First-principles data

Calculations on Zn₃HgSn₈ in Pm3̄m with r2SCAN yield a mean atomic volume of 25.9 Å³/atom. With AM05, we obtain for YScGa2N4 in P4mm a minimum optical phonon frequency ω_min at the Γ point (imaginary modes negative) of -223.2 cm-1. Calculations on CaC₂ in P4₂/mnm with r2SCAN yield a mean electronic dielectric constant ε∞ of 3.481, an orientationally averaged refractive index in the long-wavelength limit of 1.866 and a birefringence (ne − no) of -0.076. As measured, CaC2 (orthorhombic) has a size of the birefringence of 0.05. As measured, CaC2 (tetragonal, I4/mmm) has a refractive index of 1.75 (at 589 nm, single value). Calculations on ZrTiS₄ in Imma with r2SCAN yield a bulk modulus B0 of 49 GPa. Calculations on BSF in Amm2 with HSE06+D3 (remark: without LO-TO splitting) yield a highest Γ-point phonon frequency of 1366 cm-1. Calculations on Ca₂DyS₃ in P3̄m1 with PET-OMat-S (machine-learned potential) yield a G_VRH of 44.25 GPa, a polycrystalline Young's modulus (Hill) of 109.2 GPa, a C11 of 124.0 GPa, a C12 of 35.05 GPa, a C13 of 45.50 GPa and a C33 of 115.0 GPa. With SevenNet-l3i5 (machine-learned potential), we obtain for Au₂Cu₃In in P6̄m2 a bulk modulus B0 of 112 GPa. With LDA, we obtain for HfNbCN in P6̄m2 an electronic density of states near the Fermi level (within about 0.2 eV) of 0.169 states/eV per atom. Calculations on Sr8RuIr3 in Pm-3m with OFR2 yield an E_f of 0.09 eV per atom. Calculations on CdAs₂ in I4₁22 ((110) biaxial strain, ε = -4.5%) with HSE06 yield an a-axis lattice constant of 8.000 Å, a c-axis length of 4.494 Å, a ρ of 6.072 g cm⁻³, a mean nearest-neighbour distance of 2.493 Å, a d_min(As–first shell) of 2.409 Å and a maximum distance from As to its first-shell neighbors of 2.687 Å. Measurements on unstrained CdAs2 (I4122) find a = 7.95, c = 4.67 Å (powder, X-ray diffraction). Measurements on unstrained CdAs2 (tetragonal, I4122) find a density of 5.8 g/cm³. With TM, we obtain for MgYPt₂ in Fm3̄m a mean atomic volume of 18.4 Å³/atom. Calculations on Ge5Si in I-4m2 with r2SCAN yield a computed band gap of 0.67 eV. With HSE06, we obtain for RbYRuH6 in F-43m an E_f of -0.42 eV per atom. With HSE06, we obtain for VRh in P2/m ((001) biaxial strain, ε = -1%) a mean atomic volume of 13.1 Å³/atom. Measurements on unstrained VRh (P4/mmm) find a volume of 13.58 Å³/atom (diffraction). Calculations on Sc₂Se₃ in Immm (uniaxially strained by +0.5% along [010]) with r2SCAN yield a minimum optical phonon frequency ω_min at the Γ point (imaginary modes negative) of 77.00 cm-1. With HSE06, we obtain for HfTa₃Pd₂Sb₆ in Fmm2 an electronic density of states near the Fermi level (within about 0.4 eV) of 0.468 states/eV per atom and a formation energy referenced to the P4̄m2 phases of Ta₂PdSb₃ and Hf₂PdSb₃ of 9.666 meV atom⁻¹. With HSE12s, we obtain for MoRuHg in I4mm (lattice fixed to that of MoRuAu) a minimum optical phonon frequency ω_min at the Γ point (imaginary modes negative) of 151.6 cm-1. With HSE06, we obtain for CuZn₂Ge in P6₃/mmc (lattice fixed to that of IrZn₂Ge) an electronic density of states near the Fermi level (within about 0.2 eV) of 0.279 states/eV per atom. With rigid-ion Morse (force field), we obtain for davemaoite (CaSiO₃) in Pm3̄m (uniaxially strained by +1% along [001]) a minimum optical phonon frequency ω_min at the Γ point (imaginary modes negative) of 231.6 cm-1. Calculations on CaAl₂SeTe₃ in P1 with PBEsol yield a ρ of 4.338 g cm⁻³, a mean nearest-neighbour distance of 2.559 Å, an a-axis lattice constant of 6.433 Å, a unit-cell parameter b of 6.598 Å and a c-axis length of 6.660 Å. Calculations on Zn2SnTe2Se2 in P2 (at 4 GPa) with HISS yield a computed smallest direct gap of 0.871 eV. With PBEsol, we obtain for Mo₄S₇Te in R3m a C33 of 146.1 GPa, a C44 of 28.85 GPa, a Poisson's ratio (Voigt–Reuss–Hill average) of 0.317, a vL (polycrystal) of 4.484 km/s, an isotropic aggregate VS of 2.319 km/s and an elastic Debye temperature θD of 292.3 K. With PBEsol, we obtain for ZrMo₂SiC₄ in P3m1 (remark: without LO-TO splitting) a highest Γ-point phonon frequency of 753 cm-1. With MACE-MPA-0 (machine-learned potential), we obtain for Hf2Ti2CN2 in Imm2 a bulk modulus B0 of 234 GPa.